DFT results

rev-vdW-DF2 gives PdSnSe₃ (space group C2/m) a hole eff. mass (directional harmonic avg.) of 1.294 m₀.
PBEsol+DMFT predicts that Fe4Pd3Pt2 (space group Imm2) has a calculated band-gap energy of 0.00 eV.
vdW-DF-cx predicts that BaAs2H8 (space group C2/m) has a volume of 15.4 Å^3/atom.
rVV10 predicts that ZrNbSe₃Te (space group Pm) ((001) plane strained biaxially by +3%, remaining dimensions unchanged) has an average DOS within approximately ±0.4 eV of the Fermi level of 0.613 states/eV per atom, a strain energy per atom of 17.48 meV/atom and a half-trace of the in-plane stress tensor (compression negative) of 3.348 GPa.
MACE-MPA-0 (machine-learned potential) gives CaBi2O6 (space group P-31m) a wavenumber of the lowest-lying optical phonon at the Brillouin zone centre (negative if imaginary) of 67.99 cm-1.
optB86b-vdW predicts that Co₂B (space group I4/mcm) (under uniaxial strain of -1% in the [110] direction) has a net magnetization of 0.57 Bohr magnetons per atom. In experiments on unstrained Co2B (I4/mcm), the saturation moment per atom is 0.5222 μB (single crystal, easy-axis spontaneous magnetization from Arrott-Belov plots).
r2SCAN predicts that Ni₃AuCu₂Sn₂ (space group Amm2) has an a of 4.290 Å, a b lattice parameter of 5.631 Å, a unit-cell parameter c of 9.366 Å, a D_calc of 10.83 g/cm³, an average nearest-neighbor distance of 2.586 Å and a minimum first-shell coordination distance d_min of Cu of 2.519 Å.
r2SCAN gives Lu2OS2 (space group P21/c) an electron effective mass of 1.71 m₀.
B1WC gives Ag2Se (space group Cmcm) a calculated smallest direct gap of 1.512 eV. Experimentally, Ag2Se (P212121) has a band gap of 0.2 eV (polycrystal).
LDA predicts that Zr4Pd4Cu4Ga2AlIn (space group I-42m) has an average DOS within approximately ±0.4 eV of the Fermi level of 0.419 states/eV per atom.
optB88-vdW gives Sr₂IrPt₃In₄ (space group P-4m2) a calculated band-gap energy of 0.00 eV.
r²SCAN+SOC predicts that V2Fe (space group I4/mmm) (remark: doubtful) has an average DOS within approximately ±0.2 eV of the Fermi level of 0.596 states/eV per atom, a maximum local spin moment of 2.007 μB and a magnitude of the largest atomic orbital magnetic moment of 0.031 μB.
rev-vdW-DF2 gives Ge₆SnTe₈ (space group R-3) (+0.75% shear, axes [11-20] and [0001]) a calculated band-gap energy of 0.00 eV.
r2SCAN predicts that Cu₂Ni (space group Cmcm) has a calculated band-gap energy of 0.00 eV.
HSE06 gives SrCu₂O₂ (space group I4₁/amd) a calculated smallest direct gap of 3.210 eV. Experimentally, it has a band gap of 3.2 eV (p-type).
PBEsol gives NiGe (space group P2₁3) (under uniaxial strain of -2% in the [111] direction) a calculated band-gap energy of 0.00 eV.
PBEsol gives PbTa6C3Ge4 (space group R3m) a formation enthalpy of 0.50 eV atom⁻¹.
AM05 gives Li₃SbO₄ (space group C2/m) a calculated smallest direct gap of 2.599 eV.
WC predicts that ordered V₃W₀.₅Mo₀.₅ (space group P4/mmm) has a calculated band-gap energy of 0.00 eV.
SevenNet-0 (machine-learned potential) gives A15 Cr₃Rh (+4.5% shear, axes [110] and [001]) a strain energy per atom of 1.106 meV/atom and a τ_shear of 0.646 GPa.
HSE06@PBE predicts that ordered MgSe₀.₅Te₀.₅ (space group P-4m2) has a calculated smallest direct gap of 2.757 eV.
PBEsol gives wurtzite MgSe (space group P6₃mc) a volume of 26.1 Å^3/atom.
r2SCAN predicts that Mn2Pt (space group P-3m1) (at 20 GPa) has an average DOS within approximately ±0.2 eV of the Fermi level of 0.680 states/eV per atom, a spin polarization P close to the Fermi level of -61.08 % and a maximum local spin moment of 3.725 μB.
PBEsol gives MgZn₄S₃Se₂ (space group I-4m2) a θ_D from elastic constants of 304.1 K.